DFT results

ScIn2N3 [P3m1], +2% biaxial strain in the (0001) plane, other dimensions held
functional: HSE06
computed band gap: 1.47 eV

ScTaN2O [Pmc21], fixed YTaN2O cell
functional: MN12-SX
computed band gap: 2.36 eV

w-boron nitride [P63mc], -1% biaxial strain parallel to (11-20)
functional: PBEsol
computed band gap: 4.89 eV
measured: unstrained BN (hexagonal, P63/mmc): band gap = 5.97 eV (single crystal)

Sc3Ti3In2 [Amm2]
functional: BEEF-vdW
computed band gap: 0.00 eV

cubic perovskite CaSnO3 [Pm-3m]
functional: HSE06
computed band gap: 3.55 eV
measured: CaSnO3 (Pnma): band gap = 4.4 eV (powder, diffuse reflectance)

thallous fluoride (TlF) [P4/nmm]
functional: HSE06
computed band gap: 3.59 eV

MgCd2S3 [P3m1], under biaxial strain of -3% in the (0001) plane, other dimensions fixed
functional: HISS
computed band gap: 3.05 eV

Al6P5As [P3m1], 0.5 GPa
functional: HSE06
computed band gap: 1.97 eV

SnZrSe4 [I-4], fixed SnGeSe4 cell
functional: r2SCAN
computed band gap: 1.31 eV

SiP [R3m]
functional: HSE12s
computed band gap: 0.76 eV
measured: SiP (Cmc21): band gap = 1.71 eV

Pb4SnS4Se [R-3m]
functional: HISS
computed band gap: 0.68 eV

CdSb2 [I4122]
functional: r²SCAN+rVV10
remark: doubtful: the gap is so narrow that the bands may be crossed or inverted
computed band gap: 0.14 eV

InGa2P3 [P3m1], +0.8% biaxial strain parallel to (0001)
functional: HSE06
computed band gap: 1.81 eV

InGa2AlAs4 [R3m]
functional: MS2
computed band gap: 0.39 eV

LaSeO [I4/mmm]
functional: PBEsol
computed band gap: 0.99 eV

ScRhTe [F-43m]
functional: HSE06
computed band gap: 1.00 eV